DFT results

Task: estimate the r2SCAN+U+rVV10 result for Rb2CuICl3 (space group Aea2).
Answer: mean Bader charge (Rb) 0.85 e, mean Bader charge (Cu) 0.92 e, mean Bader charge (I) -0.57 e and mean Bader charge (Cl) -0.69 e

Q: What does r²SCAN give for ScTi2Ir9 (space group P4/mmm)?
A: The wavelength (dip in reflectance) is 700 nm and the reflectance (dip in reflectance) is 49 %.

Task: estimate the r²SCAN result for Ag2Au6Si (space group P-62m).
Answer: nearest neighbours (Au–Si) 2.58 Å and nearest neighbours (Ag–Au) 2.83 Å

Q: What does r2SCAN+rVV10 give for Y6MnTe2 (space group P-62m)?
A: The site moments (Mn) is 3.62 μB.

Q: What does r2SCAN+U shifted to the HSE06 gap give for Na3Ni5O10 (space group P-1)?
A: The calculated onset above band gap is 0.08 eV, the onset of direct absorption at 10 per μm is 2.68 eV, the direct absorption at 589 nm is 0.00 per μm and the efficiency of an ideal solar cell 0.5 μm thick by direct absorption is 18.1 %.

Q: What does HSE06 give for CaGdAgS3 (space group C2/m)?
A: The calculated band gap is 1.6 eV.

Q: What does r2SCAN + spin-orbit coupling give for Al2O3 (space group P2_1/c)?
A: The valence spin splitting is 0.00 meV, the valence spin splitting coefficient α is 0.00 eV Å, the conduction spin splitting is 0.00 meV and the conduction spin splitting coefficient α is 0.00 eV Å.

In the lab, Hf9Mo4B (P63/mmc) shows a volume of 19.27 Å³/atom (diffraction).
Q: What does r²SCAN give for kappa-phase Hf9Mo4B?
A: The volume is 19 Å³/atom.

Task: estimate the r2SCAN+rVV10 shifted to the HSE06 gap result for CrTe2I (space group C2/m).
Answer: refractive index at long wavelengths 3.38, electronic permittivity 11.4, refractive index at 589 nm 3.52, birefringence at long wavelengths 0.642, birefringence at 589 nm 1.060 and onset of direct absorption at 1 per μm 1.18 eV

Task: estimate the r2SCAN+rVV10 result for C15H9Cl2NO3 (space group P-1).
Answer: hole mass (at 5° from [110]) 3.1 m_e, hole mass (at 27° from [1−10]) 9.1 m_e and hole mass (at 17° from c) 14 m_e

Q: What does r2SCAN+rVV10 give for BaAg2GeSe2S2 (space group Fmm2)?
A: The energy of formation is -0.9 eV/atom.

Q: What does r²SCAN give for Sr2Pt4AuAs3 (space group P-4m2)?
A: The unscreened plasma energy of free electrons is 4.24 eV, the least unscreened plasma energy over polarisations is 3.16 eV, the lowest plasmon is 13.29 eV, the sunlight absorbed by an opaque piece is 47 %, the daylight through a 10 nm film is 28 % and the width of hyperbolic range is 0.00 eV.